formula & symmetry & system & theory & remark & result & experiment \\
\hline
Co3 Ni2 Si10 & C2/m & V_{Si}^0 center (site 3 of 5), calculated in a cell of 45 atoms & DFT-PBEsol & - & electronic DOS in a window of about ±0.4 eV centered on the Fermi energy 0.297 states/eV per atom & - \\
Al4 Cu1 Rh1 & I422 & Cd_{Al} center, 1 of 16 replaced & MS2 & - & electronic DOS in a window of about ±0.4 eV centered on the Fermi energy 0.418 states/eV per atom & - \\
As2 Li2 Mg3 S1 & P4/mmm & V_{Mg}^0 center (6-fold site), calculated in a cell of 32 atoms & DFT-PBE & - & electronic DOS in a window of about ±0.4 eV centered on the Fermi energy 0.317 states/eV per atom & - \\
ZrN & P63/mmc & P substituting for N, 25% P & DFT-PBEsol & - & electronic DOS in a window of about ±0.4 eV centered on the Fermi energy 0.442 states/eV per atom & - \\
AlCu & P-1 & Ag substituting for Cu (site 1 of 3), 20% Ag & DFT-PBE & - & electronic DOS in a window of about ±0.4 eV centered on the Fermi energy 0.215 states/eV per atom & - \\
Al2 Au1 & I4/mcm & V_{Al}^0 center, calculated in a cell of 24 atoms & PBE+D3 & - & electronic DOS in a window of about ±0.4 eV centered on the Fermi energy 0.361 states/eV per atom & - \\
SrAl2Si2 & P-3m1 & Ba substituting for Sr, 1 in 6 & DFT-PBE & - & electronic DOS in a window of about ±0.4 eV centered on the Fermi energy 0.153 states/eV per atom & - \\
Au1 Cu1 In1 Lu1 & F-43m & - & DFT-PBEsol & - & electronic DOS in a window of about ±0.4 eV centered on the Fermi energy 0.349 states/eV per atom; Hill-averaged shear modulus GH 30.52 GPa; VRH-averaged elastic modulus E 83.74 GPa; ω_max(Γ) of the simulation cell 131.9 1/cm; free-carrier plasma energy averaged over all directions 5.532 eV; orientationally averaged ρλ figure of merit 12.91 10⁻¹⁶ Ω m² & - \\
C2 Nb1 Ta1 & R-3m & - & revPBE & - & electronic DOS in a window of about ±0.4 eV centered on the Fermi energy 0.335 states/eV per atom & - \\
Mn1 O3 V1 & R3c & - & DFT (LDA) & - & electronic DOS in a window of about ±0.4 eV centered on the Fermi energy 0.661 states/eV per atom; spin polarisation near the Fermi level 64.23 %; maximum site-projected spin moment 4.296 μ_B & - \\
Mo1 N3 Nb2 & P-6m2 & - & DFT-PBE & - & electronic DOS in a window of about ±0.4 eV centered on the Fermi energy 0.313 states/eV per atom & - \\
δ-Al3Ni2 & P-3m1 & Ga_{Al} center (11-fold site), 1 of 18 replaced & DFT-PBE & - & electronic DOS in a window of about ±0.4 eV centered on the Fermi energy 0.295 states/eV per atom & - \\
Fe2 Ni1 & Immm & N_{i}^0 center, calculated in a cell of 27 atoms & DFT-PBEsol & - & electronic DOS in a window of about ±0.4 eV centered on the Fermi energy 1.067 states/eV per atom; spin polarisation near the Fermi level -31.82 %; total spin magnetic moment of the cell 48.72 μ_B; maximum site-projected spin moment 2.557 μ_B & - \\
Hf1 S2 Te2 Zr1 & P3m1 & - & PBE+D3(BJ) & - & electronic DOS in a window of about ±0.4 eV centered on the Fermi energy 0.225 states/eV per atom; Hill-averaged shear modulus GH 21.76 GPa; VRH-averaged elastic modulus E 53.61 GPa; second-order elastic constant C11 92.96 GPa; second-order elastic constant C12 20.59 GPa; second-order elastic constant C13 13.37 GPa & - \\
Ca1 Mn1 Si1 & P4/nmm & - & DFT-PBE & - & electronic DOS in a window of about ±0.4 eV centered on the Fermi energy 0.714 states/eV per atom; spin polarisation near the Fermi level -18.65 %; maximum site-projected spin moment 2.022 μ_B & ordered moment 3.27 μB (powder, for Mn, neutron diffraction) \\
HfTa2Nb2C5 & Cm & - & DFT-PBEsol & - & electronic DOS in a window of about ±0.4 eV centered on the Fermi energy 0.313 states/eV per atom & - \\
Mo1 Se4 Ta1 & P-6m2 & I_{Se} center (next to 3 Mo), 1 of 16 replaced & rev-vdW-DF2 & - & electronic DOS in a window of about ±0.4 eV centered on the Fermi energy 0.406 states/eV per atom & - \\
Hf1 S8 V2 Zr1 & - & nanosheet & PW91 & - & electronic DOS in a window of about ±0.4 eV centered on the Fermi energy 0.451 states/eV per atom; spin polarisation near the Fermi level 88.19 %; maximum site-projected spin moment 1.213 μ_B; mixing energy relative to isostructural HfVS4 and ZrVS4 sheets 0.143 meV/atom & - \\
CdSnAs2 & R-3m & - & optB88-vdW & - & electronic DOS in a window of about ±0.4 eV centered on the Fermi energy 0.509 states/eV per atom & - \\
TaWSe4 & C2/m & - & PBE+D3(BJ) & doubtful & electronic DOS in a window of about ±0.4 eV centered on the Fermi energy 0.449 states/eV per atom & - \\
TiRhCu2Al8 & P422 & neutral Al vacancy, 24-atom cell & DFT-PBE & - & electronic DOS in a window of about ±0.4 eV centered on the Fermi energy 0.463 states/eV per atom & - \\
Se1 Ti1 & Pnma & V_{Se}^0 center, calculated in a cell of 32 atoms & GFN1-xTB (tight binding) & - & electronic DOS in a window of about ±0.4 eV centered on the Fermi energy 3.162 states/eV per atom & - \\
Ge5 Si3 Sn2 & Cm & Sb_{Sn} center (site 2 of 2), 1 of 6 replaced & DFT-PBE & - & electronic DOS in a window of about ±0.4 eV centered on the Fermi energy 0.160 states/eV per atom & - \\
Te & P4/mmm & Se_{Te} center (site 1 of 2), x_Se = 3.12% & PBE+D3(BJ) & - & electronic DOS in a window of about ±0.4 eV centered on the Fermi energy 0.598 states/eV per atom & - \\
Al1 In1 Te2 & R-3m & In_{i}^0 center, calculated in a cell of 28 atoms & DFT-PBE & - & electronic DOS in a window of about ±0.4 eV centered on the Fermi energy 0.297 states/eV per atom & - \\
NaMg4Sc & F-43m & - & DFT-PBE & - & electronic DOS in a window of about ±0.4 eV centered on the Fermi energy 0.733 states/eV per atom & - \\
Li3Mg & Fm-3m & - & DFT-PBEsol & - & electronic DOS in a window of about ±0.4 eV centered on the Fermi energy 0.496 states/eV per atom; Hill-averaged shear modulus GH 6.75 GPa; VRH-averaged elastic modulus E 18.12 GPa; ΔH_mix from the Im-3m end members Li and Mg -31.73 meV/atom; ν_VRH 0.343 & - \\
Nb2 W1 & P-3m1 & biaxial ε∥ = +1% in (0001) ∥ {111}_cubic & DFT-PBE & - & electronic DOS in a window of about ±0.4 eV centered on the Fermi energy 0.919 states/eV per atom & - \\
C1 Ge3 Si2 & Cm & V_{Si}^0 center (next to 2 C), calculated in a cell of 36 atoms & MS2 & - & electronic DOS in a window of about ±0.4 eV centered on the Fermi energy 0.188 states/eV per atom & - \\
Si4 Ti1 Zr1 & P2/c & - & DFT-PBEsol & - & electronic DOS in a window of about ±0.4 eV centered on the Fermi energy 0.364 states/eV per atom & - \\
Ge2 Si1 Sn1 & R3m & - & DFT-PBEsol & - & electronic DOS in a window of about ±0.4 eV centered on the Fermi energy 0.079 states/eV per atom & - \\
Ni1 Si4 Ti3 & Pm & Ti_{i}^0 center, calculated in a cell of 32 atoms & DFT-r2SCAN & doubtful: the average over energy may be far from the value at the Fermi level itself, and can even change the other way & electronic DOS in a window of about ±0.4 eV centered on the Fermi energy 0.489 states/eV per atom & - \\